Li2SrGeSe4 in I-42m was studied in HSE06+D3, where its volume equals 22.7 Å³ per atom.
Within r²SCAN+rVV10, MnSn2Se4 in R-3m is found to have a volume of 24.2 Å³ per atom.
Within r²SCAN, ZnGa5O8 in F-43m is found to have a volume of 10.6 Å³ per atom.
Within r²SCAN, Ti<sub>5</sub>Ta in P-62m, No. 189 is found to have a volume of 17.5 Å³ per atom.
Within r²SCAN+rVV10, InAsO<sub>3</sub> in Pnma, No. 62 is found to have a volume of 12.4 Å³ per atom.
Within r²SCAN, Zn<sub>2</sub>MnO<sub>4</sub> in Pbam, No. 55 is found to have a volume of 9.7 Å³ per atom.
Within r²SCAN, K<sub>2</sub>U<sub>2</sub>O<sub>7</sub> in P2<sub>1</sub>/c, No. 14 is found to have a volume of 16.8 Å³ per atom. Experimentally, K2U2O7 (P21) has a volume of 15.93 Å³/atom (diffraction).
Mg<sub>3</sub>Ga<sub>2</sub>Se<sub>6</sub> in R3, No. 146 was studied in r²SCAN, where its volume equals 26.5 Å³ per atom.
Within r²SCAN+rVV10, Ba<sub>2</sub>GaHP<sub>4</sub>O<sub>14</sub> in P-1, No. 2 is found to have a volume of 12.4 Å³ per atom. As measured, it has a volume of 12.57 Å³/atom (295 K, diffraction).
Within HSE, K6MgO4 in P63mc is found to have a volume of 18.7 Å³ per atom.
Within r²SCAN, Fe<sub>8</sub>Ir in R-3, No. 148 is found to have a volume of 12.1 Å³ per atom.
Mg5SeS4 in R-3m was studied in r²SCAN, where its volume equals 18.2 Å³ per atom.